Calculated properties

PBEsol run on Ag16Mg7PoO32 (I-4) finished: volume per atom = 11.5 Å3/atom
r2SCAN run on Mn5Co6Al (Cmmm) finished: largest local moment = 2.97 Bohr magnetons, saturation magnetization = 1.70 T, unsigned degree of spin polarisation at E_F = 94 %, energy of the lowest non-ferromagnetic order relative to the ferromagnetic state = 34 meV per magnetic atom
r²SCAN+rVV10 run on Ba6CeO8 (Fm-3m) finished: volume per atom = 21.4 Å3/atom
r²SCAN+rVV10 run on LaNiIn (P-62m) finished: volume per atom = 22.0 Å3/atom
r²SCAN+rVV10 run on K2Cu2SnTe4 (Fmm2) finished: net spin moment = 0.00 μB per atom
r²SCAN+rVV10 run on Tl9HoTe6 (I4/m) finished: volume per atom = 32.4 Å3/atom
RPBE run on ThRh2Ge2 (I4/mmm), (100) surface, slab: large finished: energy of adsorption of CO (GGA-RPBE) = -1.802 eV
r2SCAN run on MnFeB (C2/m), (010) surface finished: E_surf = 2.68 J/m²
r²SCAN+rVV10 run on cadmium silicon phosphide (P-4m2) finished: computed band gap = 0.74 eV [experimental value: CdSiP2 (I-42d): band gap = 2.2 eV]
r²SCAN+U run on CoTi7V16O32 (I-42m) finished: bulk modulus B_0 = 184 GPa
r²SCANh run on Be8Ge8As3P12N (C2) finished: computed band gap = 1.47 eV
r2SCAN run on CoIr4 (I4/m), (110) surface finished: workfunction = 4.69 eV
r2SCAN run on Ta2Ni5 (Ibam), (110) surface, non-spin-polarized finished: workfunction = 4.62 eV
r²SCAN+rVV10 run on CuGeSbTe (R3m), (0001) surface finished: E_surf = 0.43 J/m²
HSE06+D3 run on Y12In11GaS36 (Pm) finished: computed E_gap with SO coupling = 2.98 eV, volumetric mass density = 3.79 g/cc, decomposition energy (negative if stable) = 122 meV per atom
r2SCAN run on Ir2Pd (Immm) finished: shear modulus μ = 153 GPa, E = 394 GPa